DFT results

When CoNi2Si6 (Immm) is calculated with PBEsol, the E_form is -0.53 eV atom⁻¹.
When SnGe2(100) (C2/m) (12.6 Å film with H-terminated surfaces) is calculated with PBEsol, the surface energy referenced to the bulk and molecular H2 is 0.458 J/m².
When HfZrTi2O8 (C222) is calculated with PBEsol, the relative permittivity ε_r (electronic contribution, averaged over directions) is 5.508.
We ran PBE on ScInO3 (R32) and found that its E_form is -2.51 eV atom⁻¹.
We ran PBE0 on SnPb3Se4 (Pm-3m) (remark: doubtful: the run may have ended in a false, metastable or unconverged electronic or spin state) and found that its calculated band gap is 0.00 eV.
When Pt (Fm-3m) is calculated with r2SCAN, the atomic volume is 15.3 Å³ per atom. As measured, it has a volume of 15.09 Å³/atom (diffraction).
We ran PBEsol on SnGeSeTe(11-20) (R3m) (film 8.4 angstroms in thickness) and found that its electron affinity χ is 4.11 eV.
We ran PBE on Sc2In2AlN5(100) (C2/m) (film 13.7 angstroms in thickness) and found that its E_vac − E_F is 4.77 eV.
We ran SevenNet-l3i5 (machine-learned potential) on HfWC(11-20) (P3m1) (film 6.2 angstroms in thickness) and found that its surface energy σ is 2.82 J/m².
When Pb3ZrTi2O9 (Pm) is calculated with PBEsol, the atomic volume is 13.2 Å³ per atom.
When the (11-20) surface of w-BN (P63mc) (7.6 Å film) is calculated with PBEsol, the electron affinity χ is 2.77 eV. Experimentally, BN (cubic, F-43m) has an electron affinity of -0.3 eV.
When neutral antisite Li on the Al sublattice (site 1 of 2) in Li2AgAl3O6 (C2/m) (supercell of 36 atoms) is calculated with PBE, the average outward movement of the atoms coordinating the defect site is 0.157 angstrom and the maximum displacement of a host atom from its unrelaxed position is 0.407 angstrom.
When the (11-20) surface of Tl3Cl2I (P-6m2) (4.6 Å film) is calculated with LDA, the calculated band gap is 2.67 eV.
We ran HSE03 on wurtzite zinc oxide and found that its calculated largest E_g near the Fermi energy is 2.308 eV and its calculated occupied-unoccupied gap is 2.308 eV. Experiment gives ZnO (P63mc) a band gap of 3.37 eV (wurtzite, bulk).
When a sheet of SnPt2Se6 (C2/m) (1 layer) is calculated with LDA, the ionization potential (IP) is 5.60 eV.
We ran PBE on Ge on the Ga site (site 5 of 5) in InGa5P2As4 (P3m1) (1-in-15 replacement) (remark: doubtful: it includes the strain energy of another functional's geometry) and found that its substitution energy E_sub is 1.19 eV.
When hexagonal tantalum disilicide(0001) (film 11.0 angstroms in thickness) is calculated with r²SCAN+SOC, the electronic DOS in a window of about ±0.2 eV centered on the Fermi energy is 0.666 states/eV per atom.
We ran PBE on ordered CdSe0.8Te0.2 (I-4m2) and found that its incompressibility is 43 GPa.
We ran PBE on the (010) surface of YNbSi4 (Amm2) (7.3 Å film) and found that its electronic DOS in a window of about ±0.2 eV centered on the Fermi energy is 0.587 states/eV per atom.
When the (110) surface of Ag (silver) (Fm-3m) (film 11.7 angstroms in thickness) is calculated with PBE, the E_vac − E_F is 4.23 eV. In experiments on it, the work function is 4.5 eV (single crystal, (110) face).
We ran PET-MAD-S 1.6 (machine-learned potential) on Mg2PCl (P3m1) and found that its atomic volume is 21.5 Å³ per atom.
When face-centered cubic gold(001) (film 16.3 angstroms in thickness) is calculated with revPBE, the electronic DOS in a window of about ±0.2 eV centered on the Fermi energy is 0.263 states/eV per atom.
We ran PBEsol on FeCo2Ni5 (Pm) and found that its E_form is -0.02 eV atom⁻¹.
When TaMoN(100) (P4/nmm) (film 4.6 angstroms in thickness) is calculated with PBEsol (remark: doubtful: it includes the strain energy of another functional's geometry), the surface energy σ is 3.44 J/m².